DFT-PBEsol run on Ge1 O6 Si2 in C222, -1% (100) biaxial strain finished: calculated lowest direct band-gap energy E_dir = 4.742 eV
DFT-PBE run on Al1 Ga2 N2 P1 in P3m1 finished: E_f = -0.45 eV per atom
PET-OMAD-S (machine-learned potential) run on SnSi5C4Ge2 in P3m1, +0.5% biaxial strain in the (10-10) plane finished: atomic volume = 14.3 Å^3/atom
r²SCAN+D3(BJ) run on BePbCTe in I212121 (remark: doubtful: it includes the strain energy of another functional's geometry) finished: E_f = 0.58 eV per atom
DFT-PBEsol run on Ge1 Ni3 Pd1 Si3 in Pm finished: E_f = -0.53 eV per atom
DFT-PBEsol run on TaIrO4 in P21/c finished: calculated energy band gap = 0.26 eV
DFT-PBE run on orthorhombic sodium tetrafluoroborate, shear strain of +3.6% between the [010] and [001] directions finished: ΔE vs. the undeformed cell = 0.673 meV/atom, τ = 0.468 GPa
rSCAN run on Fe1 Mn1 Ni2 in C2/m, +2% [100] uniaxial strain (remark: not the ground state) finished: electronic density of states near the Fermi level (within about 0.2 eV) = 0.926 states/eV per atom, Fermi-surface average of vF = 2.969 10⁵ m/s, spin polarization ratio near the Fermi energy = -67.36 %, largest atomic spin magnetic moment = 3.450 Bohr magnetons
HSE06@PBE run on zinc telluride in F-43m, -1% (001) biaxial strain finished: calculated lowest direct band-gap energy E_dir = 1.941 eV [expt.: unstrained ZnTe (F-43m): band gap = 2.26 eV (bulk)]
PW91 run on EuFe2As2 in I4/mmm (remark: doubtful) finished: electronic density of states near the Fermi level (within about 0.2 eV) = 0.869 states/eV per atom, spin polarization ratio near the Fermi energy = 37.97 %
DFT-r2SCAN run on YCoC2 in Amm2 finished: calculated energy band gap = 0.00 eV
GW (G₀W₀@PBE) run on Bi1 H6 In1 Mg1 in P3m1 finished: calculated energy band gap = 1.24 eV
DFT-r2SCAN run on Bi1 Li1 O6 W1 in Imma finished: atomic volume = 15.8 Å^3/atom
DFT-PBE run on Ba3 In2 O6 in I4/mmm, +2.4% [001] uniaxial strain finished: atomic volume = 18.4 Å^3/atom [expt.: unstrained Ba3 In2 O6 (I4/mmm): volume = 17.33 Å³/atom (diffraction)]
DFT-PBE run on Ca1 O6 Pb1 Ru2 in I-42m (remark: doubtful) finished: atomic volume = 12.1 Å^3/atom
PET-OMAD-S (machine-learned potential) run on RuPtPdNi in Pmmm, +4.5% shear strain between [001] and [010] finished: ΔE vs. the undeformed cell = 11.24 meV/atom, τ = 5.974 GPa
DFT-PBEsol run on TiSiC2 in P-4m2 finished: calculated energy band gap = 0.36 eV
GFN1-xTB (tight binding) run on Sn5Ge6Si3 in R3m, -1% biaxial strain in the (0001) plane finished: atomic volume = 26.4 Å^3/atom
DFT-PBE run on alpha-sodium hydroxide in Cmcm, -3% [010] uniaxial strain finished: unit-cell parameter a = 3.445 Å, c-axis lattice parameter = 3.427 Å, ρ = 2.023 g/cm3, average nearest-neighbor distance = 1.420 Å, shortest center-to-vertex distance in the Na coordination polyhedron = 2.314 Å, largest Na–ligand distance in the first coordination shell = 2.451 Å [expt.: NaOH (alpha, orthorhombic, Cmcm): a = 3.404 Å (300 K, Cmcm setting, synchrotron powder X-ray diffraction, on the paper's own axes); unstrained NaOH (Cmcm): density = 2.03 g/cm³]
MACE-MPA-0 (machine-learned potential) run on MgCd2PAs in P3m1, +3.6% uniaxial strain along [11-20], other dimensions held (remark: without LO-TO splitting) finished: highest-frequency Γ mode without LO–TO splitting = 196 cm⁻¹
PBE+D4 run on Ba1 Mg1 Se2 in R-3m (remark: doubtful) finished: lowest q = 0 optical phonon frequency ν_opt (minus sign if imaginary) = 96.79 cm⁻¹
DFT-PBEsol run on F2 S2 Sr1 Zr1 in P4mm finished: E_f = -2.58 eV per atom
DFT-r2SCAN run on orthorhombic perovskite calcium titanate, -1% (001) biaxial strain finished: largest Ti–ligand distance in the first coordination shell = 1.960 Å, perpendicular strain ε⊥ along the (001) normal = 0.768 %
DFT-PBEsol run on Sc2YAlN4 in Pmmm, at 5 GPa finished: atomic volume = 11.1 Å^3/atom